Computed values

cubic MnPd7 (Fm-3m), double counting: fixed, bands: r2scan, kelvin: 600 by r2SCAN+DMFT at 600 K with a fixed double counting, paramagnetic => computed paramagnetic-phase band gap from dynamical mean-field theory 0.0 eV, largest dynamically screened local magnetic moment along a single axis in the paramagnetic phase (DMFT) 4.24 μB, highest DMFT-calculated instantaneous local moment along the quantization axis 4.31 μB
monoclinic Ti2MoCr (C2/m) by DFT-r2SCAN => largest atom-resolved magnetic moment 2.44 μB, μ_0M_s 0.00 T, abs(P(EF)) 0.00 %, energy change from FM to the most stable non-FM ordering -156 meV per magnetic atom
Sc2Fe2CoRu (C2/m) by DFT-r2SCAN => net spin moment 1.04 Bohr magnetons per atom
monoclinic CaYNiF7 (P2_1) by r2SCAN+U => E_f -3.73 eV atom⁻¹
farringtonite-type Co3(PO4)2 by r2SCAN+U => largest atom-resolved magnetic moment 2.65 μB, μ_0M_s 0.00 T, energy change from FM to the most stable non-FM ordering -6 meV per magnetic atom [observed: ordered moment = 3.77 μB (single crystal, for Co, 4.2 K, single-crystal neutron diffraction)]
orthorhombic Mn3B (Cmcm) by DFT-r2SCAN => compression modulus 112 GPa
orthorhombic BaTiS3 (Pnma) by r2SCANh => computed min. direct gap 0.94 eV, computed fundamental gap including spin–orbit effects 0.90 eV, mass density 3.96 g/cm3, energy above the convex hull of competing phases -12 meV per atom [observed: BaTiS3 (quasi-1D hexagonal, P63cm): band gap = 0.28 eV (optical absorption)]
orthorhombic Sn3Sb2Te6 (Cmcm) by r2SCAN+rVV10 => mass density 6.30 g/cm3, energy above the convex hull of competing phases 35 meV per atom, cohesive energy (E_coh) 2.97 eV atom⁻¹, DOS at EF 0.01 per eV per atom
orthorhombic VCo3Be2 (Pmma) by DFT-r2SCAN => net spin moment 0.00 Bohr magnetons per atom
VWSn2 (P-3m1) by DFT-r2SCAN => mass density 8.17 g/cm3, energy above the convex hull of competing phases 90 meV per atom, cohesive energy (E_coh) 4.77 eV atom⁻¹, DOS at EF 0.43 per eV per atom
CrVO4-type GaPO4 (Cmcm) by DFT-r2SCAN => compression modulus 123 GPa
orthorhombic YGa3N4 (Pca2_1) by DFT-r2SCAN => E_f -0.92 eV atom⁻¹
orthorhombic BaTi2PdAs4 (Pbcm) by DFT-r2SCAN => V/N 22.0 Å3/atom
cubic Ir2FeGa (Fm-3m) by DFT-r2SCAN => computed bandgap energy 0.00 eV
tetragonal FeO (I-4m2) by r2SCAN+U => largest atom-resolved magnetic moment 3.30 μB, μ_0M_s 0.00 T, energy change from FM to the most stable non-FM ordering -127 meV per magnetic atom [observed: FeO (Fm-3m): ordered moment = 4.03 μB (for Fe, for the composition Fe₀.₉₉O, at 8 K, by neutron diffraction, on a powder)]
monoclinic CaY2Ag2O5 (C2/m) by DFT-r2SCAN => net spin moment 0.00 Bohr magnetons per atom